Q: What does PET-MAD-S 1.6 (machine-learned potential) give for sphalerite TeZn?
A: The volume is 28.5 Å³ per atom.
Measurements on TeZn (F-43m) find a volume of 28.08 Å³/atom (diffraction).

Q: What does PET-OMat-S (machine-learned potential) give for Ge<sub>3</sub>SeTe<sub>2</sub> in P3m1, #156 (under biaxial strain of -1.2% in the (0001) plane)?
A: The minimum optical phonon frequency ω<sub>min</sub> at the Γ point (imaginary modes negative) is 51.30 cm^-1.

Q: What does HSE06 hybrid DFT give for LaYPt2 in Amm2?
A: The density of states N(E) averaged over approximately E<sub>F</sub> ± 0.2 eV is 0.556 states/eV per atom, the Fermi velocity averaged over the Fermi surface is 5.448 10⁵ m/s, the shear modulus (VRH average) is 30.63 GPa, the polycrystalline Young's modulus (Hill) is 83.01 GPa, the Poisson's ratio from the Hill-averaged bulk and shear moduli is 0.355 and the longitudinal acoustic velocity (polycrystalline average) is 3.549 km/s.

Task: estimate the BEEF-vdW result for Ag<sub>2</sub>SnZn in Cmmm, #65.
Answer: ΔE<sub>f</sub> 0.08 eV/atom

Task: estimate the HSE06 hybrid DFT result for BAl6Sb6As in R3m (remark: doubtful: the gap is so narrow that the bands may be inverted).
Answer: conduction-band effective mass 0.09 m₀

Task: estimate the HSE03 result for AgAuCa in Imm2, #44.
Answer: density of states N(E) averaged over approximately E<sub>F</sub> ± 0.2 eV 0.327 states/eV per atom

Task: estimate the BEEF-vdW result for AgHfMgZn in F-43m, #216.
Answer: minimum optical phonon frequency ω<sub>min</sub> at the Γ point (imaginary modes negative) 110.0 cm^-1

Q: What does r2SCAN+SOC give for HfIr<sub>2</sub>Ta in Pm, #6?
A: The calculated electronic band gap is 0.00 eV.

Q: What does MS-B86bl give for W3MoSi2C6 in P3m1?
A: The ΔE<sub>f</sub> is 0.45 eV/atom.

Task: estimate the r2SCAN meta-GGA result for Ga<sub>3</sub>GeMg<sub>6</sub>Si<sub>2</sub> in C2, #5 (under biaxial strain of -0.8% in the (001) plane).
Answer: minimum optical phonon frequency ω<sub>min</sub> at the Γ point (imaginary modes negative) 84.34 cm^-1

Q: What does HSE03+SOC give for eta-AuSn<sub>4</sub> in Ccce, #68 (under biaxial strain of -0.8% in the (001) plane)?
A: The density of states N(E) averaged over approximately E<sub>F</sub> ± 0.2 eV is 0.405 states/eV per atom, the ΔE vs. the undeformed cell is 1.056 meV per atom and the direction-averaged in-plane stress σ<sub>ip</sub> (positive for tension) is -0.884 GPa.

Task: estimate the r2SCAN meta-GGA result for As<sub>2</sub>Ga<sub>3</sub>InP<sub>2</sub> in Pm, #6.
Answer: mass per unit volume 4.882 g/cm³, average nearest-neighbour interatomic distance 2.421 Å, a-axis lattice constant 6.578 Å, b lattice parameter 3.983 Å, c-axis lattice parameter 6.956 Å and conventional-cell β 90.12 deg

Q: What does HSE06 hybrid DFT give for AgAuBr<sub>3</sub>Cl<sub>2</sub>Cs<sub>3</sub> in I4mm, #107?
A: The volume is 38.2 Å³ per atom.

Task: estimate the GGA-PBEsol result for WV3Si3Ge in Pm.
Answer: density of states N(E) averaged over approximately E<sub>F</sub> ± 0.2 eV 0.633 states/eV per atom

Task: estimate the HSE06 hybrid DFT result for MgCdGa4O8 in F-43m (remark: doubtful: it includes the strain energy of another functional's geometry).
Answer: ΔE<sub>f</sub> -1.99 eV/atom

Q: What does evGW0@PBEsol give for BeTe in P-3m1?
A: The calculated minimum direct energy gap is 3.739 eV.
As measured, BeTe (zinc blende, F-43m) has a smallest direct gap of 4.1 eV (300 K, optical reflection).

Q: What does HSE06 hybrid DFT give for Tl2CdZnF6 in P4/mmm (+2.4% biaxial strain in the (001) plane, other dimensions held)?
A: The calculated minimum direct energy gap is 5.085 eV, the ΔE vs. the undeformed cell is 7.446 meV per atom and the direction-averaged in-plane stress σ<sub>ip</sub> (positive for tension) is 3.244 GPa.

Task: estimate the r2SCAN meta-GGA result for CaMn<sub>3</sub>O<sub>6</sub> in R3, #146 (remark: doubtful).
Answer: conduction-band effective mass 3.52 m₀

Q: What does HISS give for HLaS<sub>2</sub> in P2<sub>1</sub>/m, #11 (uniaxial [100] strain of -1%)?
A: The calculated minimum direct energy gap is 3.765 eV, the ΔE vs. the undeformed cell is 0.462 meV per atom and the longitudinal stress in uniaxial tension (+) or compression (−) is -0.655 GPa.

Q: What does MACE-MPA-0 (machine-learned potential) give for CrCuTe<sub>4</sub> in P2/m, #10 (under biaxial strain of -3% in the (100) plane)?
A: The ΔE vs. the undeformed cell is 9.162 meV per atom and the direction-averaged in-plane stress σ<sub>ip</sub> (positive for tension) is -1.812 GPa.

Q: What does mBEEF give for Cu<sub>2</sub>NiRh in Fm-3m, #225?
A: The density of states N(E) averaged over approximately E<sub>F</sub> ± 0.2 eV is 0.907 states/eV per atom, the Fermi velocity averaged over the Fermi surface is 2.356 10⁵ m/s, the spin polarization ratio near the Fermi energy is -59.47 % and the largest local spin magnetic moment μ<sub>spin</sub> is 0.945 Bohr magnetons.

Task: estimate the GGA-PBEsol result for Ge<sub>2</sub>IrLaSi in I4mm, #107 (remark: without LO-TO splitting).
Answer: top zone-centre optical mode 384 cm^-1

Task: estimate the r2SCAN meta-GGA result for At<sub>3</sub>Ba<sub>4</sub>ClH<sub>4</sub> in I4mm, #107.
Answer: conduction-band effective mass 0.56 m₀

Task: estimate the GGA-PBEsol result for Mo<sub>6</sub>Ta<sub>4</sub>TiZr in C2/m, #12.
Answer: volume 16.4 Å³ per atom

Task: estimate the GGA-PBEsol result for Ca<sub>2</sub>LiNSe in P4/mmm, #123 (remark: doubtful).
Answer: static dielectric constant κ 21.9

Task: estimate the PET-OMat-S (machine-learned potential) result for NaRhTe<sub>2</sub> in P-3m1, #164.
Answer: volume 25.7 Å³ per atom

Q: What does HSE06 hybrid DFT give for Cd<sub>3</sub>O<sub>4</sub>Zn in P-43m, #215 (under biaxial strain of +0.5% in the (110) plane)?
A: The calculated electronic band gap is 1.21 eV.
When unstrained Cd3O4Zn (alloy, Fm-3m) is measured, the optical gap is 2.8 eV.

Task: estimate the PBEsol+DMFT result for Br<sub>4</sub>MoO in P1, #1.
Answer: max. long-lived d moment (PM state) 0.000 Bohr magnetons and largest unscreened (instantaneous) d-shell local moment 1.687 Bohr magnetons

Q: What does r2SCAN meta-GGA give for Hf2CrN3 in Immm?
A: The minimum optical phonon frequency ω<sub>min</sub> at the Γ point (imaginary modes negative) is 132.6 cm^-1.

Q: What does PET-OMat-S (machine-learned potential) give for Ga<sub>3</sub>Mg<sub>2</sub> in R-3m, #166?
A: The shear modulus (VRH average) is 11.03 GPa, the polycrystalline Young's modulus (Hill) is 30.25 GPa, the stiffness matrix element C11 is 45.68 GPa, the stiffness matrix element C12 is 31.07 GPa, the stiffness matrix element C13 is 34.69 GPa and the stiffness matrix element C33 is 70.28 GPa.

Q: What does GGA-PBEsol give for AgAl<sub>2</sub>Zn<sub>4</sub> in C2/m, #12?
A: The shear modulus (VRH average) is 19.00 GPa, the polycrystalline Young's modulus (Hill) is 52.92 GPa, the Poisson's ratio from the Hill-averaged bulk and shear moduli is 0.392, the longitudinal acoustic velocity (polycrystalline average) is 4.091 km/s, the polycrystalline transverse sound velocity is 1.722 km/s and the Debye temperature from elastic constants is 231.7 K.

Task: estimate the r2SCAN meta-GGA result for Au<sub>2</sub>BaO<sub>4</sub> in I4<sub>1</sub>/a, #88 (+2.4% strain along [001], no Poisson relaxation).
Answer: minimum optical phonon frequency ω<sub>min</sub> at the Γ point (imaginary modes negative) 81.86 cm^-1, direction-averaged optical dielectric constant 5.951 and directionally averaged long-wavelength refractive index 2.439